First-principles data

* TiCoSi (space group P-62m), (10-10) surface, 15.5 Å film: DFT (LDA) calculated band gap 0.00 eV
* orthorhombic antimony selenide (Sb₂Se₃) (space group #62), 2D form, 1 monolayer: PBE+D3(BJ) calculated band gap 0.81 eV [measured: bulk Sb2Se3 (orthorhombic, Pnma): band gap = 1.2 eV]
* ScAg intermetallic, thin film exposing the (110) face, approximately 12 Å thick: DFT (PBEsol) calculated band gap 0.00 eV
* FeCoNi (space group I4mm), (100) surface, 4.9 Å film: revPBE calculated band gap 0.00 eV
* B1 calcium telluride, (110) face, 4.5-Å-thick slab: DFT (PBEsol) calculated band gap 2.25 eV [measured: bulk CaTe (Fm-3m): optical gap = 4.1 eV]
* HgZnSSe (space group R3m), (11-20) surface, 6.1 Å film: HSE06@PBE calculated band gap 2.22 eV
* 1T-HfSe2 (space group P-3m1), sheet, 2 layers: DFT (r2SCAN) calculated band gap 0.75 eV [measured: bulk HfSe2 (1T octahedral layered, P-3m1): band gap = 1.13 eV]
* rhombohedral LiScTeSe (space group #160): hybrid DFT (HSE06) calculated band gap 1.70 eV
* tetragonal BaClBr (space group #129), (100) face, 9.9-Å-thick slab: DFT (PBEsol) calculated band gap 4.54 eV
* monoclinic gallium oxide: DFT (PBE) calculated band gap 2.31 eV [measured: band gap = 4.85 eV (β)]
* K4I3Cl (space group Im-3m): PBE0 calculated band gap 5.36 eV
* tetragonal magnesium zinc oxide MgZnO₂ (space group #141), (001) face, 4.3-Å-thick slab: HSE06@PBE calculated band gap 2.81 eV [measured: MgZnO2 (alloy, P63mc): band gap = 4.5 eV (film)]
* CoNiGeSi3 (space group R3m), (11-20) surface, 7.7 Å film: DFT (PBEsol) calculated band gap 0.00 eV
* hexagonal indium monotelluride (InTe) (space group #194): DFT (LDA) (remark: doubtful: the gap is so narrow that the bands may be crossed or inverted) calculated band gap 0.12 eV [measured: InTe (P63/mmc): band gap = 2.1 eV (film, 1 layer, scanning tunnelling spectroscopy)]
* monoclinic indium gallium aluminum nitride InGaAlN₃ (space group #4): DFT (PBEsol) calculated band gap 1.68 eV
* trigonal Si₂GeSn (space group #156), (112̄0) face, H-capped slab of thickness 4.1 Å: DFT (LDA) calculated band gap 2.53 eV